{"formula": "NiAg", "sg": "R-3m, No. 166", "case": "+0.5% axial strain in the [0001] direction", "xc": "MS2", "remark": "doubtful", "electronic density of states near the Fermi level (within about 0.2 eV) [states/eV per atom]": 1.001}
{"formula": "LiBO2", "sg": "P21/c", "xc": "r2SCAN", "atomic volume [Å³ per atom]": 9.1, "expt.": "volume = 9.26 Å³/atom (diffraction)"}
{"formula": "TiW", "sg": "Cmmm, No. 65", "case": "-3% axial strain in the [010] direction", "xc": "r2SCAN", "atomic volume [Å³ per atom]": 15.9}
{"formula": "zinc-blende aluminum phosphide", "sg": "F-43m, No. 216", "case": "(111)-plane biaxial strain: -1.6%", "xc": "GW (G0W0 from PBE)", "calculated direct band gap [eV]": 4.019, "expt.": "unstrained AlP (F-43m): smallest direct gap = 3.6 eV (298 K, at zone centre)"}
{"formula": "Ge2As2Te5", "sg": "P-3m1, No. 164", "case": "(0001)-plane biaxial strain: +1.2%", "xc": "rVV10", "minimum optical phonon frequency ω_min at the Γ point (imaginary modes negative) [cm-1]": -84.97}
{"formula": "AlB2-type magnesium diboride", "xc": "r2SCAN", "Debye temperature (elastic) [K]": 1068, "expt.": "Debye temperature = 1050 K (calorimetric, specific heat)"}
{"formula": "ScIrSi3", "sg": "I4mm, No. 107", "case": "+3% axial strain in the [110] direction", "xc": "r2SCAN+rVV10", "electronic density of states near the Fermi level (within about 0.2 eV) [states/eV per atom]": 0.286}
{"formula": "m-hafnia", "xc": "PBEsol", "bulk modulus B [GPa]": 196, "expt.": "bulk modulus = 195 GPa (X-ray diffraction under pressure)"}
{"formula": "InGaO3", "sg": "R32", "case": "-2.4% biaxial strain in the (0001) plane", "xc": "RPBE", "average electron effective mass [m_e]": 0.16}
{"formula": "HoAgSe2", "sg": "I41/amd, No. 141", "xc": "PBEsol", "remark": "doubtful", "electronic density of states near the Fermi level (within about 0.2 eV) [states/eV per atom]": 0.776, "spin polarization near the Fermi level [%]": -83.23}
{"formula": "VSi2C3", "sg": "P3m1", "xc": "PBE", "atomic volume [Å³ per atom]": 10.9}
{"formula": "ZrTa6C7", "sg": "R-3m, No. 166", "case": "(0001)-plane biaxial strain: +1.5%", "xc": "PBEsol", "atomic volume [Å³ per atom]": 11.4}
{"formula": "lead(II) bromide (PbBr2)", "sg": "R-3m, No. 166", "case": "initial symmetry R-3m, configuration 2", "xc": "AM05", "remark": "doubtful: it includes the strain energy of another functional's geometry", "ΔE relative to R-3m (form 1) [meV/atom]": 1.14}
{"formula": "ordered W0.5Mo0.5S0.25Se1.75", "sg": "P3m1, No. 156", "case": "ε_biax = -2.4% in the (0001) plane, all other strains zero", "xc": "PBE0@PBE", "calculated electronic band gap [eV]": 1.68}
{"formula": "K3TaO8", "sg": "I-42m, No. 121", "case": "(001)-plane biaxial strain: -1.5%", "xc": "r2SCAN", "remark": "without LO-TO splitting", "highest optical phonon frequency at Γ [cm-1]": 904, "expt.": "unstrained K3TaO8 (I-42m): highest zone-centre phonon = 833 cm⁻¹ (powder, room-temperature Raman)"}
{"formula": "B1 cesium bromide", "xc": "PBE", "ε(0)": 6.1, "expt.": "CsBr (Pm-3m): static permittivity = 6.67"}
{"formula": "ordered In0.5Al0.5N", "sg": "Cm, No. 8", "case": "+2.4% axial strain in the [010] direction", "xc": "r2SCAN", "unit-cell parameter a [Å]": 12.12, "b-axis lattice constant [Å]": 3.385, "c-axis length [Å]": 7.868, "crystal density [g/cm³]": 5.432, "⟨dNN⟩ [Å]": 1.959, "min. Al–1NN distance [Å]": 1.874}
{"formula": "tetragonal strontium carbide", "xc": "rSCAN", "atomic volume [Å³ per atom]": 19.0, "expt.": "volume = 19.09 Å³/atom (diffraction)"}
{"formula": "scandia (Sc2O3)", "sg": "R3m, No. 160", "case": "+2.4% [11-20] uniaxial strain, lateral dimensions fixed", "xc": "PBE", "remark": "doubtful", "average electron effective mass [m_e]": 0.93}
{"formula": "ordered Ba0.5Sr0.5FCl", "sg": "Imma, No. 74", "case": "-1% axial strain in the [010] direction", "xc": "PBE", "average electron effective mass [m_e]": 0.59}
{"formula": "ordered Si0.5Ge0.5", "sg": "Pmma, No. 51", "case": "-2.4% [001] uniaxial strain, lateral dimensions fixed", "xc": "PET-MAD-S 1.6 (machine-learned potential)", "remark": "without LO-TO splitting", "highest optical phonon frequency at Γ [cm-1]": 497, "expt.": "Si0.5Ge0.5 (diamond-type random alloy, Fd-3m): highest zone-centre phonon = 490 cm⁻¹ (film, 300 K, Raman scattering)"}
{"formula": "PbSnSe2", "sg": "R-3m, No. 166", "xc": "PBEsol", "atomic volume [Å³ per atom]": 28.4}
{"formula": "RuNiGe2", "sg": "P4/mmm, No. 123", "case": "(001)-plane biaxial strain: -1.5%", "xc": "PBE", "atomic volume [Å³ per atom]": 13.4}
{"formula": "NaCl-type sodium hydride", "case": "-2.4% axial strain in the [001] direction", "xc": "PBEsol", "remark": "without LO-TO splitting", "highest optical phonon frequency at Γ [cm-1]": 614, "expt.": "unstrained NaH (Fm-3m): highest zone-centre phonon = 500.3 cm⁻¹ (powder, zone-centre TO phonon)"}
{"formula": "Na3LiS4", "sg": "P-6m2", "case": "-2% uniaxial strain along [0001]", "xc": "PBE", "ΔE vs. the undeformed cell [meV/atom]": 1.491, "uniaxial stress (tension positive) [GPa]": -0.982}
{"formula": "RuSn2", "sg": "P42/mnm", "xc": "PBE", "atomic volume [Å³ per atom]": 24.9, "expt.": "RuSn2 (I4/mcm): volume = 19.37 Å³/atom (diffraction)"}
{"formula": "ordered Sn0.5Ge0.25Si0.25O2", "sg": "Cmm2, No. 35", "xc": "WC", "remark": "doubtful: it includes the strain energy of another functional's geometry", "E_form [eV/atom]": -1.90}
{"formula": "ordered Ge0.8Si0.2", "sg": "Imma, No. 74", "xc": "PBE", "calculated direct band gap [eV]": 0.178, "expt.": "Ge0.8Si0.2 (hexagonal (lonsdaleite, 2H) random alloy, P63/mmc): band gap = 0.57 eV (nanostructure, 4 K, photoluminescence)"}
{"formula": "fcc nickel", "xc": "PBE", "remark": "doubtful", "crystal density [g/cm³]": 8.942, "expt.": "density = 8890 kg/m³ (298 K, 99.6% Ni)"}
{"formula": "cubic perovskite BTO", "case": "(001)-plane biaxial strain: +1.6%", "xc": "PBE", "ΔE vs. the undeformed cell [meV/atom]": 5.765, "half-trace of the in-plane stress tensor (compression negative) [GPa]": 4.578}
{"formula": "ordered Ge0.4Si0.6", "sg": "R-3m, No. 166", "case": "(11-20)-plane biaxial strain: +1.5%", "xc": "PBE", "atomic volume [Å³ per atom]": 22.2}
{"formula": "Ru2WVO8", "sg": "Cmmm, No. 65", "xc": "SevenNet-l3i5 (machine-learned potential)", "atomic volume [Å³ per atom]": 11.1}